Formula & Space group & System & Method & Remark & Volume [Å³/atom] & experiment \\
\hline
CHCl3 & P63 & at 3 GPa & optPBE-vdW & - & 17.5 & - \\
Sc5GaN6 & C2/m & +2% biaxial strain in the (001) plane & r²SCAN & - & 11.5 & - \\
RhAlCu2 & No. 25 & -3% biaxial strain in the (001) plane & GGA-PBEsol & - & 12.3 & - \\
Co3Pt2Al3 & No. 166 & - & r²SCAN & - & 13.3 & - \\
TiZn2Al5 & No. 12 & -2% biaxial strain in the (010) plane & GGA-PBEsol & - & 15.3 & - \\
Fe7Pb7F34 & No. 12 & - & LDA+U & not the ground state & 13.0 & volume = 14.24 Å³/atom (diffraction) \\
MgRhCo2C & P4/mmm & +0.75% biaxial strain in the (001) plane & GGA-PBEsol & - & 11.4 & - \\
ZrWMn4 & F-43m & - & SevenNet-l3i5 (machine-learned potential) & - & 13.5 & - \\
Ca3In2O6 & No. 139 & - & HSE & - & 14.5 & - \\
NiCuAl & No. 74 & at 3 GPa & EAM (force field) & - & 13.4 & - \\
BaAu2Al2 & I4/mmm & at 0.5 GPa & optB86b-vdW & - & 22.9 & - \\
In2AlSb3 & No. 139 & +3% uniaxial strain along [110] & MACE-MPA-0 (machine-learned potential) & - & 27.7 & - \\
RhCu3Al6 & P3m1 & - & GGA-PBEsol & - & 14.7 & - \\
CsAu & No. 221 & at 8 GPa & PET-OMat-S+D3(BJ) (machine-learned potential) & - & 28.7 & CsAu (Pm-3m) at ambient pressure: volume = 38.60 Å³/atom (293 K, diffraction) \\
Sc2Mn4SiGeC2 & No. 38 & - & r²SCAN & - & 13.1 & - \\
α-NbO2 & No. 88 & at 6 GPa & PET-MAD-S 1.6 (machine-learned potential) & - & 11.4 & NbO2 (I41/a) at ambient pressure: volume = 11.69 Å³/atom (diffraction) \\